DFT results

At the BLYP level, cubic BaTiO3 (Pm-3m) shows a lattice constant a of 4.064 Å. As measured, BaTiO3 (Pm-3m) has a = 4.012 Å (cubic perovskite, above 200 C).

At the HSE06 level, Bi<sub>2</sub>MnTe<sub>4</sub> (R-3m, no. 166) shows a lattice constant a of 4.335 Å and a lattice constant c of 42.821 Å. When Bi2MnTe4 (R-3m) is measured, a = 4.314, c = 40.741 Å.

According to r2SCAN, cubic Laves phase LaAl<sub>2</sub> (Fd-3m, no. 227) has an isotropic shear modulus of 48.4 GPa, an isotropic Young's modulus of 118 GPa, an isotropic Poisson's ratio of 0.219, an elastic constant C11 of 147 GPa, an elastic constant C12 of 31.6 GPa and an elastic constant C13 of 31.6 GPa. As measured, it has a C11 of 144 GPa.

At the RPBE level, γ′-Fe<sub>4</sub>N (Pm-3m, no. 221) shows a volume of 11.2 Å³/atom. As measured, Fe4N (P-43m) has a volume of 10.89 Å³/atom (diffraction).